Computed values

Experimentally, GdPd3 (Pm-3m) has a = 4.085 Å (304 K, X-ray diffraction).
Task: estimate the DFT-r2SCAN result for GdPd3 (Pm-3m).
Answer: unit-cell edge length a 4.116 Å

Experimentally, HgSO4 (Pmn21) has a volume of 12.65 Å³/atom (diffraction).
Q: What does r2SCAN+D4 give for mercury(II) sulfate (Pmn21)?
A: The volume per atom is 13 Å^3/atom.

Q: What does DFT-PBEsol give for orthorhombic dibarium silicate?
A: The calculated lowest direct bandgap is 4.89 eV.

When Cs2CdSn3Se8 (P212121) is measured, the band gap is 2.16 eV (orthorhombic).
Q: What does PBE0 give for Cs2CdSn3Se8 (P212121) (using the r2SCAN-rVV10 relaxed structure)?
A: The calculated band-gap energy is 2.7 eV.

As measured, CsGdZnTe3 (Cmcm) has a volume of 35.98 Å³/atom (153 K, diffraction).
Q: What does B3LYP give for CsGdZnTe3 (Cmcm)?
A: The volume per atom is 40 Å^3/atom.

When CsCdAuS2 (orthorhombic) is measured, the band gap is 3.06 eV.
Task: estimate the r2SCAN0 result for CsCdAuS2 (Cmme) (using the r2SCAN-rVV10 relaxed structure).
Answer: calculated band-gap energy 4.0 eV

Q: What does r2SCAN0 give for vanadium oxymonochloride (Pmmn) (remark: in its own antiferromagnetic order)?
A: The magnetic moment is 0.0 Bohr magnetons per atom.

Q: What does HSE06, corrected for spin-orbit coupling give for Pr2Te4O11 (C2/c) (remark: 4f levels left out)?
A: The calculated lowest direct bandgap is 4.90 eV.